Computed values

Ge8SSe7 (No. 6) was studied in HSE06, where its calculated band gap E_g equals 1.17 eV.
Within PBE, CdZn3S3Se (No. 8) ((001)-plane biaxial strain: +1.6%, cell clamped out of plane) is found to have a static dielectric constant of 10.4.
LaNbO4 (P-4m2) was studied in LDA, where its calculated band gap E_g equals 1.29 eV. In the lab, LaNbO4 (monoclinic fergusonite, C2/c) shows a band gap of 4.35 eV (powder, UV-vis diffuse reflectance).
pyrochlore lanthanum dititanate (No. 227) (under uniaxial strain of +3% in the [110] direction) was studied in PBE, where its calculated density equals 5.527 g/cc, its mean nearest-neighbor separation equals 2.076 Å, its minimum first-shell coordination distance d_min of Ti equals 1.988 Å, its d_max from Ti to its first coordination shell equals 2.060 Å and its mean transverse normal strain equals -0.817 %. In the lab, unstrained La2Ti2O7 (monoclinic layered perovskite, P21) shows a density of 5.78 g/cm³ (theoretical density from unit cell).
Within LAK, Pb2ZrTaO6 (No. 123) (remark: doubtful: it includes the strain energy of another functional's geometry) is found to have an enthalpy of formation of -2.58 eV per atom.
Within PBE, ferroelectric orthorhombic hafnium oxide is found to have a cell volume per atom of 11.1 Å3/atom. Experimentally, HfO2 (P21/c) has a volume of 11.53 Å³/atom (diffraction).
Ga4As3Bi (No. 25) was studied in RPBE (remark: doubtful), where its density of states within about 0.2 eV of the Fermi energy equals 0.021 states/eV per atom.
NbCu (No. 166) was studied in PBE, where its enthalpy of formation equals 0.25 eV per atom.
Within optB88-vdW, GaIn3O6 (No. 6) (under uniaxial strain of +3% in the [100] direction) (remark: doubtful) is found to have a harmonic average of the effective mass of holes over crystal directions of 2.023 m_e.
Within PBEsol, BiScO3 (bismuth scandate) (No. 156) (remark: doubtful) is found to have a c-axis lattice parameter of 5.966 Å.
cuprite-type silver oxide was studied in SevenNet-0 (machine-learned potential), where its polycrystalline longitudinal elastic wave velocity v_l equals 3.054 km/s, its aggregate shear-wave velocity V_S equals 0.734 km/s and its Debye temperature Θ_D from the average sound velocity equals 93.75 K. As measured, it has a Debye temperature of 90 K.
Ga2AsSb (No. 156) was studied in MACE-MPA-0 (machine-learned potential), where its cell volume per atom equals 26.8 Å3/atom.
Within PBE, ScPtSb (No. 216) (in the ScNiSb lattice) is found to have a lowest zone-center optical phonon frequency (negative if imaginary) of 193.7 cm⁻¹.
Ge3Si13 (No. 8) (under uniaxial strain of -2% in the [100] direction) was studied in AM05 (remark: doubtful), where its electron effective mass equals 0.28 m_e.
Within PBEsol, a 2D form of WMoS4 (uniaxial Δa/a_0 = +1.5%, with a the shortest lattice vector) (remark: doubtful) is found to have a harmonic average of the effective mass of holes over crystal directions of 0.482 m_e.
Ba3SrNb2O9 (No. 164) was studied in PBE0@PBE, where its calculated band gap E_g equals 5.61 eV.